First-principles data

Ga2In2N3Sb (space group R3m) (under 8 GPa) was studied in DFT-PBEsol, where its minimum optical phonon frequency ω_min at the Γ point (imaginary modes negative) equals 26.35 1/cm.
delta-hafnium(III) nitride (strained +3.6% in shear between [001] and [110]) was studied in vdW-DF3-opt2, where its minimum optical phonon frequency ω_min at the Γ point (imaginary modes negative) equals 492.2 1/cm.
Within DFT-PBEsol, Zr2N (space group I41/amd) (+1.5% biaxial strain in the (001) plane) is found to have a minimum optical phonon frequency ω_min at the Γ point (imaginary modes negative) of 162.8 1/cm.
PdSe2Br2Cl4 (space group P-1) (under 2 GPa) was studied in PET-OMAD-S+D3(BJ) (machine-learned potential), where its minimum optical phonon frequency ω_min at the Γ point (imaginary modes negative) equals 49.86 1/cm.
Within vdW-DF2, RuSrTeO6 (space group P312) (under 10 GPa) is found to have a minimum optical phonon frequency ω_min at the Γ point (imaginary modes negative) of 115.2 1/cm.
Within DFT-PBEsol, zinc blende cadmium monosulfide (space group F-43m) (biaxial ε∥ = +2%, (111) plane) is found to have a minimum optical phonon frequency ω_min at the Γ point (imaginary modes negative) of 223.7 1/cm, an isotropic average of the lattice thermal conductivity tensor at 300 K of 16.63 W m⁻¹ K⁻¹, a κ_lat ⊥ c at 300 K of 17.13 W m⁻¹ K⁻¹, a lattice thermal conductivity κL along c at 300 K of 15.62 W m⁻¹ K⁻¹ and a directionally averaged lattice thermal conductivity at 300 K without isotope scattering of 17.47 W m⁻¹ K⁻¹. Measurements on CdS (phase not stated) find a thermal conductivity of 20 W/(m K) (along c, 300 K, impurities at least 1e16 cm-3). Measurements on unstrained CdS (P63mc) find a thermal conductivity of 20 W/(m K) (283 K, handbook value). Measurements on unstrained CdS (greenockite, P63mc) find a thermal conductivity of 14 W/(m K) (in the basal plane).
Within DFT-r2SCAN, L10 CuAu (-0.8% [001] uniaxial strain) is found to have a minimum optical phonon frequency ω_min at the Γ point (imaginary modes negative) of 138.7 1/cm.
δ′-niobium(III) nitride (+1% biaxial (11-20) strain at constant perpendicular cell length) was studied in DFT-r2SCAN, where its minimum optical phonon frequency ω_min at the Γ point (imaginary modes negative) equals 165.5 1/cm.
Within DFT-r2SCAN, Pt2BaAs (space group I-42d) (-3% [110] uniaxial strain) is found to have a minimum optical phonon frequency ω_min at the Γ point (imaginary modes negative) of 13.93 1/cm.
Ga5N2P2As (space group Imm2) was studied in DFT-r2SCAN, where its minimum optical phonon frequency ω_min at the Γ point (imaginary modes negative) equals 73.65 1/cm.
Within DFT-PBEsol, 3R-copper aluminum dioxide (biaxial ε∥ = +1.5%, (10-10) plane) is found to have a minimum optical phonon frequency ω_min at the Γ point (imaginary modes negative) of 155.5 1/cm, an isotropic average of the lattice thermal conductivity tensor at 300 K of 52.60 W m⁻¹ K⁻¹, a κ_lat ⊥ c at 300 K of 46.63 W m⁻¹ K⁻¹, a lattice thermal conductivity κL along c at 300 K of 64.55 W m⁻¹ K⁻¹ and a directionally averaged lattice thermal conductivity at 300 K without isotope scattering of 53.32 W m⁻¹ K⁻¹. In the lab, unstrained CuAlO2 (delafossite, R-3m) shows a thermal conductivity of 3.5 W/(m K) (298 K, bulk material) and a thermal conductivity of 3.5 W/(m K) (298 K).
MgCaBa (space group I4mm) (+2% biaxial (110) strain at constant perpendicular cell length) was studied in PET-OMat-S (machine-learned potential), where its minimum optical phonon frequency ω_min at the Γ point (imaginary modes negative) equals 81.00 1/cm.
Within DFT-PBEsol, ZnHg2Cd2S5 (space group R3m) (biaxial ε∥ = +1.5%, (0001) plane) is found to have a minimum optical phonon frequency ω_min at the Γ point (imaginary modes negative) of 21.87 1/cm.
MoPt3Zn2 (space group P4/mmm) was studied in DFT-PBEsol, where its minimum optical phonon frequency ω_min at the Γ point (imaginary modes negative) equals 54.59 1/cm.
ZrCdSeO6 (space group P312) was studied in DFT (LDA), where its minimum optical phonon frequency ω_min at the Γ point (imaginary modes negative) equals -39.87 1/cm.
Ru4PtAl5 (space group P4/mmm) was studied in DFT-HSE06, where its minimum optical phonon frequency ω_min at the Γ point (imaginary modes negative) equals 67.19 1/cm.